First-principles data

Zn2Hg2MgSe5 in I-4m2, No. 119 by DFT-PBEsol → heat of formation -0.57 eV per atom
SrO2 in Cmcm, (100) surface, 10.3 Å film by hybrid DFT (HSE06) → IP 5.04 eV
Rb2CrCl4 in I4/mmm, (100) surface, 7.4 Å film by HSE12s (remark: doubtful: it includes the strain energy of another functional's geometry) → specific surface energy 0.15 J m-2
Al4PtIr3 in P4/mmm, No. 123, H_i^0 center, 32-atom cell, from the pure elements by hybrid DFT (HSE06) (remark: doubtful: it includes the strain energy of another functional's geometry) → formation energy E_f 1.33 eV
Mg9Si5 in P63/m, Bi substituting for Mg (11-fold site), 1 in 18 by DFT-PBEsol → energy of substitution 1.15 eV
MgTl2SiSe4 in I-42m, (100) surface, 7.9 Å film by hybrid DFT (HSE06) → EA 4.76 eV
Pd8Si2S in C2/m, No. 12, (110) surface, 7.6 Å film by DFT (r2SCAN) (remark: doubtful: the cells may differ in a second way, such as a distortion that only some of them made, so their differences needn't come from the stated change) → work function 4.90 eV
rock-salt GaTe in Fm-3m, (001) surface, 8.7 Å film by DFT (r2SCAN) → calculated band gap E_g 0.00 eV; vs experiment: bulk GaTe (layered, C2/m): band gap 1.66 eV (300 K)
CaBa2F6 in Immm, No. 71, (010) surface, 5.9 Å film by DFT-PBEsol → specific surface energy 0.59 J m-2
Ru4Ir4Ni in I4/mmm, (110) surface, 11.3 Å film by hybrid DFT (HSE06) → work function 5.45 eV
Co4W3VGe4 in Pm, No. 6 by SOGGA (remark: doubtful: it includes the strain energy of another functional's geometry) → ΔE_mix vs. Pnma VCoGe and Pnma WCoGe -6.350 meV/atom
Hf4Zr3Ti in Pmn21 by MN12-L → average DOS within approximately ±0.4 eV of the Fermi level 0.918 states/eV per atom
Sc2MgB6 in P6/mmm, No. 191 by HSEsol → calculated band gap E_g 0.00 eV
Y3Si2 in P4/mbm, No. 127 by DFT (LDA) → C33 117.8 GPa, C44 69.63 GPa, Voigt-Reuss-Hill Poisson ratio ν_VRH 0.248
ZnN2O6 in Pa-3, No. 205, V_Zn^0 center, 36-atom cell by DFT (r2SCAN) → mean radial shift ⟨Δr⟩ of the defect's first neighbours (negative if inward) 0.099 Å, largest displacement of a host atom 0.122 Å
Cu2NiPd in R-3m, No. 166, (10-10) surface, 6.7 Å film by DFT-PBEsol → average DOS within approximately ±0.2 eV of the Fermi level 0.981 states/eV per atom, spin polarisation in the vicinity of the Fermi level -42.73 %, maximum local spin moment 0.619 Bohr magnetons
GaRu4Ti5 in P4/mmm, No. 123, V_Ru^0 center (site 2 of 2), 40-atom cell, from the pure elements by DFT-PBEsol → formation energy E_f 2.37 eV
CdSnBi2 in I-42d by DFT (r2SCAN) → average DOS within approximately ±0.4 eV of the Fermi level 0.135 states/eV per atom
Zn2MgO3, (10-10)-oriented film, about 10 Å thick ({211} on the underlying cubic axes), with Cd for the outermost Zn by HSE06+D3(BJ) → calculated band gap E_g 0.00 eV
body-centered cubic V, (11-20) surface, 10.7 Å film by HISS → calculated band gap E_g 0.00 eV; vs experiment: bulk V (Im-3m): band gap 0 eV (a metal, no gap)
PdLi2I6, Mg_Li center in a sheet, 1 in 8 by TM → work function 5.39 eV
TiZnAg2Se4 in C2, No. 5 by DFT-PBEsol → calculated band gap E_g 0.76 eV
AlIr2NbSr in I-4m2, No. 119, Al_Nb^0 center, 25-atom cell, from the pure elements by DFT (r2SCAN) → formation energy E_f -0.72 eV
HgCd4S5 in Imm2, No. 44, (100) surface, 8.3 Å film by DFT (r2SCAN) → IP 6.16 eV